Calculated properties

| Formula | Space group | System | Theory | Remark | Result | lab value |
|---|---|---|---|---|---|---|
| Sn₂TiSiO₈ | Cmm2, No. 35 | - | rigid-ion Morse (force field) | - | shear modulus (VRH average) 129.5 GPa; isotropic Young's modulus in the Voigt–Reuss–Hill (VRH) scheme 328.3 GPa | - |
| BaPbZr₂O₆ | Pmm2, No. 25 | - | PBEsol | - | frequency of the lowest Γ-point optical mode (negative values denote imaginary frequencies) 45.32 cm⁻¹; direction-averaged optical dielectric constant 5.474; n_avg (long-wavelength limit, mean over directions) 2.340 | - |
| diamond-cubic Ge | Fd-3m | - | PBE | - | volume per atom 24.0 Å³/atom | volume 22.64 Å³/atom (298 K, diffraction) |
| CaSnO2 | Pmma | - | LDA | - | effective mass of electrons 0.22 m_e | - |
| PbSe | F-43m | - | PBEsol | doubtful: it includes the strain energy of another functional's geometry | ΔE (vs. Pm3̄m phase) 54.59 meV atom⁻¹ | - |
| TeSe3 | P4/mmm | +1.6% uniaxial strain along [001], other dimensions held | LDA | doubtful | ⟨vF⟩ 12.44 10⁵ m/s; energy relative to the unstrained structure 2.136 meV atom⁻¹ | - |
| CSn₃O₈ | R3m, No. 160 | cell parameters taken from CTi₃O₈ | HSEsol | - | calculated smallest direct gap 2.389 eV | - |
| Al₂PAs | R3m, No. 160 | (0001) plane strained biaxially by -1.2% | GW (G0W0@PBE) | - | calculated bandgap 1.97 eV | - |